DFT results

As measured, SiSe2 (phase not stated) has a band gap of 2.4 eV.
Q: What does HSE06 give for SiSe2 (I-42d)?
A: The calculated bandgap is 3.40 eV.

Task: estimate the HSEsol result for Mo3S4SeTe (Cm).
Answer: calculated bandgap 1.30 eV

When Al0.75Ga0.25N (alloy, wurtzite, P63mc) is measured, the band gap is 5.25 eV (film, 300 K, deep-UV photoluminescence).
Task: estimate the PBEsol result for GaAl3N4 (P-43m).
Answer: calculated bandgap 3.32 eV

Task: estimate the PBEsol result for the (11-20) surface of Sc3AlN4 (R-3m) (7.7 Å film) (remark: doubtful: the gap is so narrow that the bands may be crossed or inverted).
Answer: calculated bandgap 0.14 eV

Q: What does rev-vdW-DF2 give for orthorhombic C7Nb4PTa4 (Imm2)?
A: The calculated bandgap is 0.00 eV.

Measurements on GaAs (F-43m) find a band gap of 1.43 eV (bulk).
Q: What does HSE06@PBE give for zinc-blende gallium(III) arsenide?
A: The calculated bandgap is 0.77 eV.

When CoAl (Pm-3m) is measured, the band gap is 0 eV (metallic, no gap).
Task: estimate the LDA result for rhombohedral cobalt monoaluminide (R-3m).
Answer: calculated bandgap 0.00 eV

Q: What does r2SCAN give for a (0 1 0)-oriented orthorhombic Nb3O8Ti surface (Cmmm) (d_slab = 3.5 Å)?
A: The calculated bandgap is 0.00 eV.

Q: What does PBE+D3(BJ) give for an atomically thin sheet of rhombohedral Al2SSe (R3m) (1-layer-thick film)?
A: The calculated bandgap is 2.07 eV.

Q: What does PBE0@PBE give for trigonal CdMgS2 (P3m1)?
A: The calculated bandgap is 3.69 eV.

Q: What does SCAN give for an atomically thin sheet of rhombohedral SbScSe2Te (R3m) (1-layer-thick film)?
A: The calculated bandgap is 1.38 eV.

Experimentally, SnS2 (P-3m1) has a band gap of 2.27 eV (monolayer).
Q: What does PBE0@PBE give for an atomically thin sheet of 2H-tin(IV) sulfide (P-3m1) (1-layer-thick film)?
A: The calculated bandgap is 3.09 eV.

Task: estimate the PBEsol result for orthorhombic AlF5Fe (Immm).
Answer: calculated bandgap 0.39 eV

Task: estimate the r2SCAN result for orthorhombic BiLaO6Sc2 (Pmm2).
Answer: calculated bandgap 3.46 eV

Q: What does optB86b-vdW give for WMo2Si6 (C222)?
A: The calculated bandgap is 0.00 eV.

Task: estimate the PBEsol result for tetragonal InPbPd6 (P4/mmm).
Answer: calculated bandgap 0.00 eV

Task: estimate the PBE result for a (0 1 0)-oriented monoclinic GeN4Si2 surface (P21/m) (d_slab = 7.4 Å).
Answer: calculated bandgap 1.10 eV

Q: What does rev-vdW-DF2 give for monoclinic S6VY (Pm)?
A: The calculated bandgap is 0.00 eV.

Task: estimate the HSE06 result for an atomically thin sheet of NbS4Sn.
Answer: calculated bandgap 0.00 eV

Task: estimate the PBE result for orthorhombic BiO4S2Y3 (Amm2).
Answer: calculated bandgap 2.36 eV

Q: What does r2SCAN give for a (1 1 0)-oriented tetragonal Al4CoRh2Ru surface (P4mm) (d_slab = 6.2 Å)?
A: The calculated bandgap is 0.00 eV.

Experimentally, GeNa2S4Sr (R3c) has a band gap of 3.8 eV (powder, optical absorption edge).
Task: estimate the r2SCAN0 result for tetragonal GeNa2S4Sr (I-42m).
Answer: calculated bandgap 4.68 eV

Experimentally, CuCo2S4 (Fd-3m) has a band gap of 0 eV (a metal, no gap).
Q: What does PBE give for spinel copper cobalt sulfide?
A: The calculated bandgap is 0.00 eV.

Q: What does HSE06 give for tetragonal sodium tetrafluoroaurate(III) (I4/mcm)?
A: The calculated bandgap is 4.27 eV.